Computed values

When As4 Ca1 Co4 La1 [#123] is calculated with DFT-r2SCAN (remark: the magnetic order is undecided), the largest atomic moment is 0.95 μB, the magnetisation is 0.26 T, the size of the spin polarisation at Fermi level is 13 % and the lead of parallel spins over the best other order is 4 meV per magnetic atom.
We ran DFT-HSE06 on Cu16 La7 O32 Y1 [#5] (remark: the magnetic order is undecided) and found that its largest atomic moment is 0.71 μB, its magnetisation is 0.00 T and its lead of parallel spins over the best other order is -1 meV per magnetic atom.
When Cu2 Ni1 [#164] is calculated with DFT-r2SCAN (remark: the magnetic order is undecided), the largest atomic moment is 0.41 μB, the magnetisation is 0.00 T, the size of the spin polarisation at Fermi level is 0.00 % and the lead of parallel spins over the best other order is -1 meV per magnetic atom.
When Fe2 O14 P4 Sr1 [#2] is calculated with DFT-HSE06, the largest atomic moment is 4.09 μB, the magnetisation is 0.00 T and the lead of parallel spins over the best other order is -11 meV per magnetic atom.
We ran r²SCAN+rVV10 on Ga15 Nb1 Se40 [#1] (remark: the magnetic order is undecided) and found that its largest atomic moment is 1.12 μB, its magnetisation is 0.02 T and its lead of parallel spins over the best other order is -1 meV per magnetic atom.
In experiments on Au4 Cr1 (I4/m), the ordered moment is 3.2 μB (Au4X structure, for Cr, literature magnetic measurement). We ran DFT-r2SCAN on Au4 Cr1 [#87] and found that its largest atomic moment is 3.79 μB, its magnetisation is 0.00 T, its size of the spin polarisation at Fermi level is 0.00 % and its lead of parallel spins over the best other order is -97 meV per magnetic atom.
We ran DFT-r2SCAN on Mo1 O6 Sr4 [#167] and found that its largest atomic moment is 1.00 μB, its magnetisation is 0.00 T and its lead of parallel spins over the best other order is -17 meV per magnetic atom.
When EuBr3 (europium(III) bromide) [#63] is calculated with r²SCAN+rVV10 (remark: the magnetic order is undecided), the largest atomic moment is 6.36 μB, the magnetisation is 0.60 T, the size of the spin polarisation at Fermi level is 86 % and the lead of parallel spins over the best other order is 2 meV per magnetic atom.